We ran r2SCAN+rVV10 on nitrogen(III) fluoride in #147 and found that its formation energy is -0.6 eV/atom.
We ran r2SCAN+rVV10 on Na3Nb2VTe6 in #193 and found that its formation energy is -0.7 eV/atom.
When forsterite (dimagnesium silicate) is calculated with r²SCAN, the formation energy is -3.1 eV/atom. When Mg2SiO4 (Pnma) is measured, the formation enthalpy is -2174.4 kJ/mol (forsterite, 298 K, assessed for consistency with phase equilibria).
When ScTi4Ni4CuGe5 in I-4 is calculated with HSE, the formation energy is -0.7 eV/atom.
When BaPbV2O7 in P21/c is calculated with r2SCAN+rVV10, the formation energy is -2.6 eV/atom.
When PoSe3 in #11 is calculated with optB86b-vdW, the formation energy is 0.1 eV/atom.
When ZrNi2B2C in #139 is calculated with r²SCAN, the formation energy is -0.5 eV/atom.
We ran GGA-PBEsol on Pt3Ge2 in #12 and found that its formation energy is -0.4 eV/atom.
When CuSb2 in Fm-3m is calculated with r2SCAN+rVV10, the formation energy is 0.2 eV/atom.
When brannerite-type zinc metavanadate is calculated with r²SCAN, the formation energy is -2.3 eV/atom.
We ran r²SCAN on Ni3ZnGa2 in #164 and found that its formation energy is -0.3 eV/atom.
We ran r²SCAN on W2Si3O12 in #15 and found that its formation energy is -2.6 eV/atom.
When ZnMnSnN3 in C222 is calculated with r²SCAN, the formation energy is -0.1 eV/atom.
When ZnNiMnF6 in #102 is calculated with r2SCAN+U, the formation energy is -2.6 eV/atom.
When sperrylite (platinum diarsenide) is calculated with HSE, the formation energy is -0.7 eV/atom. In the lab, PtAs2 (Pa-3) shows a formation enthalpy of -175.7 kJ/mol (powder, 298 K, torsion effusion decomposition pressures).
We ran r2SCAN+rVV10 on SbBr4 in #215 and found that its formation energy is -0.4 eV/atom.